DFT (PBEsol) run on rock-salt PbSe (Fm-3m) (remark: without LO-TO splitting) finished: maximum zone-center phonon frequency (no LO-TO splitting) = 51 cm^-1 [experimental value: zone-centre TO phonon 44 cm⁻¹ (300 K)]
DFT (PBEsol) run on VTaO4 (I-4m2) (remark: without LO-TO splitting) finished: maximum zone-center phonon frequency (no LO-TO splitting) = 639 cm^-1
LAK run on ZrSiC2 (P3m1) (remark: doubtful: it includes the strain energy of another functional's geometry) finished: enthalpy of formation = -0.08 eV per atom
DFT (PBEsol) run on delafossite CuAlO2 (R-3m), at 8 GPa finished: static k value = 9.5 [experimental value: CuAlO2 (R-3m) at ambient pressure: static permittivity 9.3 (single crystal, in the basal plane, infrared reflectance and fringe fit)]